Computed values

1:2 ordered perovskite barium magnesium niobate | r2SCAN+D3 | lattice constant a 5.765 Å | lattice constant c 7.076 Å; vs lab value: a = 5.774, c = 7.087 Å (diffraction)
B20 osmium monosilicide | r2SCAN | lattice constant a 4.758 Å; vs lab value: a = 4.728 Å (powder)